Formula, Symmetry, System, Method, Remark, Result, measured
WMoS3Se, -, "substitutional scandium on the molybdenum site (Sc_Mo) in a sheet, 25% Sc", r2SCAN, doubtful, work function 5.85 eV, -
LuLa, P-6m2, "(11-20) surface, 8.9 Å film", PBEsol, -, density of states within about 0.2 eV of the Fermi level 1.800 states/eV per atom, -
Bi2Sb2Se3Te3, -, free-standing 2D crystal, PBE, -, electron affinity 4.87 eV, -
(110) chalcopyrite AgInS2 surface, -, 6.2 Å film, PBEsol+D3, -, computed smallest direct gap 1.682 eV, bulk AgInS2 (I-42d): band gap 1.87 eV (300 K)
InGa2As3, Imm2, -, SevenNet-0+D3(BJ) (machine-learned potential), -, volume 24.6 Å³ per atom, -
tetragonal LiH2N, -, "substitutional carbon on the nitrogen site (C_N), 25% C", LDA, -, net spin moment of the cell 1 μB; largest spin moment on one atom 0.256 μB, -
AlB2N3, Cc, "(010) surface, 12.1 Å film", PBEsol, -, computed smallest direct gap 2.525 eV, -
LaFeSi, P4/nmm, "(100) surface, 12.1 Å film", PBEsol, doubtful, surface energy 1.57 J/m², -
(110) RuCoAl2 surface, P4/mmm, 8.2 Å film, LDA, -, density of states within about 0.2 eV of the Fermi level 0.976 states/eV per atom, -
Hf2Au, I4/mmm, "substitutional niobium on the hafnium site (Nb_Hf), 10% Nb", PBEsol, -, density of states within about 0.4 eV of the Fermi level 0.575 states/eV per atom, -
(10-10) PtTe2 surface, P-3m1, 10.5 Å film, PBE, -, work function 4.41 eV, "PtTe2 (1T, P-3m1): work function 4.65 eV (single crystal, (001) face, ultraviolet photoelectron spectroscopy)"
(001) ZrTiO4 surface, P2/c, 5.2 Å film, PBE, -, ionization potential 6.24 eV, -
In4PAs2Sb, Pmm2, -, LDA, -, computed band gap 0.00 eV, -
(110) CsCl-type MgAu surface, -, 4.6 Å film, LDA, -, work function 3.84 eV, -
(110) FePt2Ni surface, Pmmm, 4.3 Å film, PET-OMat-S (machine-learned potential), -, surface energy 1.66 J/m², -
Mg4MnO5, R-3m, "neutral oxygen vacancy (V_O) (site 3 of 3), 40-atom cell", PBE, -, mean outward shift of the defect site's first shell of neighbours 0.017 Å; largest shift of a host atom 0.018 Å, -
rock-salt PbTe, Fm-3m, "(001) surface, 19.3 Å film", rev-vdW-DF2, doubtful: it includes the strain energy of another functional's geometry, surface energy 0.32 J/m², -
SnPbGeSi, Pmm2, -, LDA, -, lattice constant a 4.130 Å; lattice constant b 4.326 Å; lattice constant c 6.294 Å; density 6.299 g/cm³; mean distance to the nearest neighbour 2.544 Å; mean distance from Sn to its 4 nearest neighbours 2.718 Å, -
KBiO3, R-3c, -, AM05, -, volume 14.9 Å³ per atom, -
1T-SnSe2, P-3m1, -, HSE06@PBE, -, computed band gap 0.92 eV, "optical gap 1.21 eV (300 K, piezoreflectance)"
SrPd2As2, I4/mmm, "(100) surface, 6.5 Å film", r2SCAN, doubtful, density of states within about 0.2 eV of the Fermi level 0.436 states/eV per atom, -
(010) B33 HfNi surface, Cmcm, 9.7 Å film, PBEsol, -, surface energy 1.89 J/m², -
(11-20) BaSrO2 surface, R-3m, 9.6 Å film, PBEsol, doubtful: it includes the strain energy of another functional's geometry, surface energy 1.02 J/m², -
B20 PtAl, P213, "(001) surface, 4.9 Å film", PBEsol, -, work function 4.67 eV, -